r2SCAN run on Ti2Mn3Ge [P63/mmc], (11-21) facet finished: surface energy = 1.8 J/m²
G0W0@r2SCAN, before the exciton run on orthorhombic barium orthosilicate [Pnma] finished: computed band gap by G0W0, before the exciton = 7.48 eV
r2SCAN+rVV10 run on Ba3P14 [P21/c] finished: bulk modulus = 26 GPa
r2SCAN run on Na5AgGe2S7 [C2/c] finished: volume = 22 Å³ per atom [experimental value: volume 22.52 Å³/atom (296 K, diffraction)]
r2SCAN run on MnNb4S8 [P63/mmc], (0001) facet finished: adsorption energy of H by r2SCAN = 0.14 eV, adsorption energy of OH by r2SCAN = -0.66 eV, adsorption energy of H less that of OH by r2SCAN = 0.80 eV
HSE06 run on Ga4GeSb2Te [I-42m] finished: computed least direct gap = 0.83 eV
r2SCAN+rVV10, against HSE06's band edges run on Ag2HgSiTe4 [I-42m], Pt incorporated on the Ag sublattice (Pt_Ag) finished: defect's donor level, below the conduction-band bottom = 0.44 eV, defect's acceptor level, above the valence-band top = 0.60 eV, defect's deepest level, from the nearer band edge = 0.24 eV, peak of the defect's emission = 0.34 eV, defect's classical barrier to capture = 0.28 eV
r2SCAN run on SrCu9Si4 [I4/mcm], (103) facet finished: surface energy = 1.5 J/m²